Nb3Co4B7 (Cmcm): theory against experiment

Volume
- calculated, PBE: 9.36 Å³/atom
- calculated, the RPA on the volume (on r2SCAN's orbitals): 9.28 Å³/atom
- calculated, r2SCAN+rVV10: 9.15 Å³/atom
- calculated, r2SCAN: 9.19 Å³/atom
- expt.: 9.40 Å³/atom (diffraction)